GaAl5PAs5 (space group P3m1), +2.4% biaxial strain in the (0001) plane
functional: SCAN
volume per atom: 23.3 A^3/atom

stannite Cu<sub>2</sub>GeHgS<sub>4</sub>
functional: r²SCAN+rVV10
volume per atom: 19.6 A^3/atom
expt.: volume 19.84 Å³/atom (diffraction)

AlB2-type manganese diboride
functional: OFR2
volume per atom: 7.6 A^3/atom
expt.: volume 7.93 Å³/atom (diffraction)

Ba4SeTe3 (space group Pmmm), -1.6% biaxial strain in the (001) plane
functional: PBEsol
volume per atom: 39.4 A^3/atom

Sb<sub>2</sub>Sn<sub>2</sub>Sr (space group C2/m)
functional: mBEEF
volume per atom: 32.4 A^3/atom

AgAu<sub>3</sub> (space group Pmm2), pressurized to 4.5 GPa
functional: PET-OMat-S (machine-learned potential)
volume per atom: 17.3 A^3/atom

AlBa<sub>3</sub>FO<sub>4</sub> (space group I4/mcm)
functional: HSE06
volume per atom: 16.7 A^3/atom

AlGe<sub>2</sub>InSr (space group P3m1)
functional: r²SCAN
volume per atom: 25.0 A^3/atom

AgLaTe (space group P4/nmm), uniaxially strained by +1.5% along [100]
functional: PET-MAD-S 1.6 (machine-learned potential)
volume per atom: 30.2 A^3/atom

Nb3Ru6MnFe2 (space group Immm)
functional: PET-OMat-S (machine-learned potential)
volume per atom: 14.9 A^3/atom

AuC<sub>2</sub>K (space group P4<sub>2</sub>/mmc), biaxially strained by +2.4% in the (001) plane
functional: r²SCAN
volume per atom: 25.4 A^3/atom

N<sub>2</sub>S<sub>2</sub>Ti<sub>3</sub>Zr (space group P3m1)
functional: HSE12s
volume per atom: 12.5 A^3/atom

YHfZn2 (space group P4/mmm)
functional: MS-B86bl
volume per atom: 20.0 A^3/atom

AlInGa2P3As (space group Cm)
functional: HISS
volume per atom: 21.9 A^3/atom

Br<sub>2</sub>H<sub>2</sub>SSeTl<sub>4</sub> (space group Pm)
functional: r²SCAN
volume per atom: 27.8 A^3/atom

Li<sub>2</sub>PtO<sub>3</sub> (lithium platinate) (space group C2/m), uniaxially strained by +2.25% along [100]
functional: PET-OMAD-S (machine-learned potential)
volume per atom: 9.3 A^3/atom